{"formula": "ScZrRuPt", "sg": "F-43m", "case": "(001) in-plane biaxial strain of +1%", "xc": "BLYP", "computed energy band gap [eV]": 0.00}
{"formula": "ScPdAuSn", "sg": "F-43m", "xc": "optB86b-vdW", "formation energy [eV/atom]": -0.74}
{"formula": "TaPd2Ni", "sg": "P4/mmm", "xc": "vdW-DF2", "atomic volume [Å^3/atom]": 15.9}
{"formula": "Ti4ZnInC2", "sg": "P-6m2", "xc": "PET-OMAD-S (machine-learned potential)", "atomic volume [Å^3/atom]": 14.0}
{"formula": "TiSi3C4", "sg": "R3m", "xc": "HSE06", "CBM effective mass [mₑ]": 0.84}
{"formula": "MoRh3Zn2", "sg": "P4/mmm", "xc": "PET-OMat-S (machine-learned potential)", "remark": "without LO-TO splitting", "maximum zone-center phonon frequency (no LO-TO splitting) [cm⁻¹]": 234}
{"formula": "AgGeP", "sg": "R3m", "xc": "r2SCAN", "atomic volume [Å^3/atom]": 19.5}
{"formula": "Sc4AgAl3", "sg": "I4/mmm", "xc": "PBEsol", "compression modulus [GPa]": 84}
{"formula": "Si5C3", "sg": "R3m", "case": "uniaxially strained by -1% along [0001]", "xc": "PBEsol", "computed energy band gap [eV]": 0.00}
{"formula": "BeZn3SeTeS2", "sg": "Pmm2", "xc": "r2SCAN", "atomic volume [Å^3/atom]": 20.9}
{"formula": "Zn2Si", "sg": "Fm-3m", "xc": "r2SCAN", "crystal density [g cm⁻³]": 5.296, "average nearest-neighbor distance [Å]": 2.529, "a [Å]": 5.840, "mean Zn-site bond distance (CN = 4) [Å]": 2.529}
{"formula": "Cd3BeS2Se2", "sg": "R3m", "xc": "PBEsol", "Debye temperature ΘD from the average sound velocity [K]": 226.4}
{"formula": "MoAlO4", "sg": "Cmmm", "xc": "PBEsol+DMFT", "computed energy band gap [eV]": 0.00}
{"formula": "Mn6N", "sg": "P-31m", "case": "(0001) in-plane biaxial strain of -1.6%", "xc": "r2SCAN", "computed energy band gap [eV]": 0.00}
{"formula": "Mg3CdTe4", "sg": "P-43m", "case": "at a pressure of 4 GPa", "xc": "PET-OMat-S (machine-learned potential)", "atomic volume [Å^3/atom]": 31.8}
{"formula": "Rh2InSn3", "sg": "Fmm2", "xc": "MACE-MPA-0 (machine-learned potential)", "Voigt–Reuss–Hill shear modulus [GPa]": 43.75, "modulus of elasticity (Hill average) [GPa]": 114.6, "highest zone-center phonon frequency of the computed cell [cm⁻¹]": 164.6, "mixing energy relative to RhSn2 and RhIn2 in the I4/mcm structure [meV/atom]": 6.731, "Poisson's ratio νH in the Hill approximation": 0.310, "polycrystalline longitudinal elastic wave velocity vl [km s⁻¹]": 4.126}
{"formula": "Sc2InAlC", "sg": "P4/mmm", "xc": "WC", "density of states within about 0.2 eV of the Fermi energy [states/eV per atom]": 0.192}
{"formula": "In5GaAs2Sb4", "sg": "Cm", "xc": "vdW-DF3-opt1", "atomic volume [Å^3/atom]": 31.6}
{"formula": "HfRhPtGa", "sg": "I-4m2", "xc": "PET-OMat-S (machine-learned potential)", "formation energy [eV/atom]": -0.91}
{"formula": "BiTeF", "sg": "P3m1", "xc": "HSE06+D3", "computed energy band gap [eV]": 1.73}
{"formula": "SrPdPt2O6", "sg": "Cmmm", "case": "under biaxial strain of +4.5% in the (100) plane, other dimensions fixed", "xc": "SevenNet-0 (machine-learned potential)", "E_strain [meV/atom]": 56.17, "mean in-plane normal stress in the tension-positive convention [GPa]": 14.59}
{"formula": "ZnO", "sg": "R3m", "case": "+4.5% uniaxial strain along [0001]", "xc": "r2SCAN", "computed energy band gap [eV]": 1.07, "experiment": "unstrained ZnO (P63mc): band gap = 3.2 eV (bulk)"}
{"formula": "B1 aluminum nitride", "case": "at a pressure of 10 GPa", "xc": "MEAM (force field)", "atomic volume [Å^3/atom]": 8.3, "experiment": "AlN (P63mc) at ambient pressure: volume = 10.43 Å³/atom (diffraction)"}
{"formula": "CaCo2GeP", "sg": "I4mm", "xc": "MACE-MPA-0 (machine-learned potential)", "elastic stiffness coefficient c44 [GPa]": 72.34, "Poisson's ratio νH in the Hill approximation": 0.249, "polycrystalline longitudinal elastic wave velocity vl [km s⁻¹]": 5.761, "transverse sound velocity vt of the polycrystalline aggregate [km s⁻¹]": 3.329, "Debye temperature ΘD from the average sound velocity [K]": 442.5}
{"formula": "Al4GaP3Se3", "sg": "Pmm2", "xc": "rSCAN", "atomic volume [Å^3/atom]": 22.5}
{"formula": "Y3GaN", "sg": "Pm-3m", "xc": "PET-OMat-S (machine-learned potential)", "atomic volume [Å^3/atom]": 21.4}
{"formula": "orthorhombic perovskite yttrium indium oxide", "case": "at a pressure of 4.5 GPa", "xc": "HISS+SOC", "atomic volume [Å^3/atom]": 12.4, "experiment": "YInO3 (P63cm) at ambient pressure: volume = 13.86 Å³/atom (diffraction)"}
{"formula": "ZrTiSe4", "sg": "P2/m", "xc": "vdW-DF3-opt2", "computed energy band gap [eV]": 0.00}
{"formula": "PtMoTe4", "sg": "P-6m2", "xc": "r²SCAN+rVV10", "density of states within about 0.2 eV of the Fermi energy [states/eV per atom]": 0.431}
{"formula": "Ca6Se3S2", "sg": "C2/m", "xc": "HSE06", "atomic volume [Å^3/atom]": 26.9}
{"formula": "Sc3S4", "sg": "I4/mmm", "xc": "PBEsol", "compression modulus [GPa]": 91}
{"formula": "yttrium tantalate", "sg": "I-4m2", "xc": "HSE06", "crystal density [g cm⁻³]": 6.314, "average nearest-neighbor distance [Å]": 2.008, "a [Å]": 3.979, "unit-cell parameter c [Å]": 11.09, "mean Y-site bond distance (CN = 6) [Å]": 2.262, "experiment": "YTaO4 (phase not stated): density = 7.5 g/cm³ (Nb-activated phosphor)"}